Simulation summary

At the rev-vdW-DF2 level, orthorhombic GeHf₃O₈ [Cmmm] shows a volume of 11.7 Å^3/atom.
At the MACE-MPA-0+D3(BJ) (machine-learned potential) level, rhombohedral NiBrI [R3m] (-1.5% biaxial strain parallel to (0001)) shows a volume of 25.2 Å^3/atom.
At the DFT-PBE level, hexagonal ordered Ge₀.₇₅Si₀.₂₅ [P-6m2] (uniaxially strained by +1% along [0001]) shows a strain energy per atom of 1.037 meV atom⁻¹ and a uniaxial stress (tension positive) of 1.453 GPa.
According to DFT-r2SCAN, hexagonal Ta₅Ge₃ [P6₃/mcm] has an enthalpy of formation of -0.31 eV/atom.
According to r2SCAN+rVV10, ZnCd3Te4 [P-43m] has a volume of 33.0 Å^3/atom.
At the DFT-PBEsol level, FeNbO4 [Cmmm] shows a cell parameter a of 6.501 Å, a cell length b of 6.639 Å, a unit cell dimension c of 3.037 Å, a mass per unit volume of 5.391 g/cm³ and a mean nearest-neighbor separation of 1.980 Å.
At the DFT-PBE level, monoclinic Ni₃Se₄ shows a volume of 16.9 Å^3/atom. In the lab, it shows a volume of 16.79 Å³/atom (diffraction).
According to PBE+D3(BJ), K2CaH2Br2 [P4/mmm] has a cell parameter a of 4.506 Å, a unit cell dimension c of 9.670 Å, a mass per unit volume of 2.368 g/cm³ and a mean nearest-neighbor separation of 2.688 Å.